ZrS3 (P21/m), +6.75% shear strain between [001] and [010]
functional: GFN1-xTB (tight binding)
remark: doubtful: it relaxed to a cell whose proportions differ from the given one's by over 8%
hole mass (harmonic mean over directions): 1.388 m_e
energy relative to the unstrained cell: 9.242 meV/atom
shear stress: 2.215 GPa
lab value: unstrained ZrS3 (P21/m): hole mass = 0.49 m_e (along a, nano-ARPES)

AgNCO (No. 11), at 3 GPa
functional: PBEsol+D3(BJ)
hole mass (harmonic mean over directions): 1.206 m_e

In2Sc3AlN6 (No. 6)
functional: LAK
hole mass (harmonic mean over directions): 0.464 m_e

Al2Se3S2 (No. 8), +1% uniaxial strain along [010]
functional: r²SCAN
remark: doubtful: two programs disagree under PBEsol
hole mass (harmonic mean over directions): 2.800 m_e

Hf2ZrTiO8 (No. 6)
functional: r²SCAN
hole mass (harmonic mean over directions): 2.777 m_e

Ba2YNbO6 (No. 225), +1% uniaxial strain along [111]
functional: GGA-PBEsol
remark: doubtful
hole mass (harmonic mean over directions): 1.400 m_e

Ga2AlPSe3 (No. 8), on the lattice of Ga2AlAsSe3
functional: LAK
hole mass (harmonic mean over directions): 0.955 m_e

wurtzite-stannite Cu2CdGeS4, +1.6% uniaxial strain along [001]
functional: r²SCAN
hole mass (harmonic mean over directions): 0.477 m_e
energy relative to the unstrained cell: 1.683 meV/atom
uniaxial stress, positive in tension: 1.856 GPa